When CsRbGa6 (Cm) is calculated with r2SCAN meta-GGA (remark: doubtful: it includes the strain energy of another functional's geometry), the E_form is -0.2 eV/atom.
We ran DFT-LDA on Ti3HfSi4 (Pm) and found that its DOS within ~0.2 eV of E_F is 0.284 states/eV per atom.
When CuAlCl4 (Cmmm) is calculated with HSE06 hybrid DFT, the calculated minimum direct band gap is 2.967 eV. Experimentally, CuAlCl4 (P-42c) has an optical gap of 4.39 eV (powder, diffuse reflectance).
We ran r2SCAN meta-GGA on Ag (Im-3m) and found that its mean atomic volume is 17 A^3/atom. Experimentally, Ag (Fm-3m) has a volume of 17.06 Å³/atom (diffraction).
We ran PET-OMat-S (machine-learned potential) on MgPbS2 (P3m1) and found that its frequency of the lowest Γ-point optical mode (negative values denote imaginary frequencies) is 39.18 cm⁻¹.
When WNb2CN2 (Ima2) is calculated with DFT (PBE), the DOS within ~0.4 eV of E_F is 0.130 states/eV per atom and the energy relative to the Amm2 ordering is 5.212 meV/atom.
When SnVS4 (P3m1) ((0001)-plane biaxial strain: -2.25%, cell clamped out of plane) is calculated with DFT-LDA, the highest spin moment of any atom is 1.216 μB.
When GaIn3Te2Se2 (P3m1) is calculated with PET-OMAD-S+D3(BJ) (machine-learned potential), the frequency of the lowest Γ-point optical mode (negative values denote imaginary frequencies) is 20.27 cm⁻¹.
When Ba3C (P6_3/mcm) (biaxial ε_∥ = -0.5%, (0001) plane) is calculated with PET-OMat-S (machine-learned potential), the mean atomic volume is 47 A^3/atom.
We ran DFT (PBEsol) on SnCu3CdSiO8 (R3m) (biaxial ε_∥ = -1%, (0001) plane) and found that its strain perpendicular to the (0001) plane is 1.330 %.
When rutile TiO2 (P42/mnm) (at 6 GPa) is calculated with DFT-LDA (remark: doubtful), the electron band mass is 0.76 m₀. Experiment gives TiO2 (anatase, I41/amd) at ambient pressure an electron mass of 1 m_e (single crystal).
When an ultrathin sheet of zirconium nitride bromide (biaxial in-plane strain ε = -1%) is calculated with DFT (PBEsol), the hole effective mass m_h* harmonically averaged over directions is 1.794 m₀, the elastic strain energy is 3.049 meV/atom and the average in-plane stress (tensile positive) is -2.394 N/m.
We ran DFT (PBEsol) on InLaN2 (P4/mmm) and found that its ρ is 7.441 g/cm^3, its average nearest-neighbor distance is 2.463 angstrom, its a-axis lattice constant is 3.572 angstrom, its length of lattice vector c is 4.927 angstrom and its average distance from the In site to its 6 nearest neighbors is 2.505 angstrom.
We ran MACE-MPA-0 (machine-learned potential) on HfSi5N8 (Pm) and found that its bulk modulus B is 205 GPa.
We ran r²SCAN+D3(BJ) on VMo2WS8 (Imm2) and found that its E_form is -1.0 eV/atom.
When WSiC2 (P3m1) is calculated with PET-OMat-S (machine-learned potential), the mean atomic volume is 12 A^3/atom.
When demicheleite-(Cl) (bismuth thiochloride) (Pnma) (biaxial ε_∥ = -1.5%, (001) plane) is calculated with PBE+D3(BJ) (remark: without LO-TO splitting), the top zone-centre optical mode is 296 cm⁻¹.
We ran DFT (PBE) on PdRhFe2 (P4/mmm) (remark: not the ground state) and found that its ρ is 9.798 g/cm^3, its average nearest-neighbor distance is 2.643 angstrom, its a-axis lattice constant is 2.724 angstrom, its length of lattice vector c is 7.332 angstrom and its average distance from the Rh site to its 12 nearest neighbors is 2.659 angstrom.
When Zn2PCl (P3m1) (biaxial ε_∥ = -2.4%, (0001) plane) is calculated with MACE-MPA-0+D3(BJ) (machine-learned potential), the mean atomic volume is 22 A^3/atom.
When VTiO4 (Pmn2_1) is calculated with DFT (PBEsol), the E_form is -2.8 eV/atom.
We ran r2SCAN meta-GGA on lithium antimony hexafluoride (R-3) and found that its electron band mass is 0.93 m₀.
When TBCCO-2201 (I4/mmm) is calculated with DFT (PBE), the mean atomic volume is 17 A^3/atom. As measured, Tl2Ba2CuO6 (Cmce) has a volume of 15.87 Å³/atom (diffraction).
We ran r2SCAN meta-GGA on chromic sulfide (R-3) (at the lattice parameters of Cr2Se3) and found that its highest spin moment of any atom is 2.952 μB. As measured, unstrained Cr2S3 (β, R-3) has an ordered moment of 1.72 μB (for Cr, 4.2 K, Cr I site).
We ran MACE-MPA-0 (machine-learned potential) on Ti6AlSiC4 (P-6m2) (+2% biaxial strain in the (0001) plane) and found that its elastic strain energy is 12.63 meV/atom and its average in-plane normal stress (+ tensile, − compressive) is 7.839 GPa.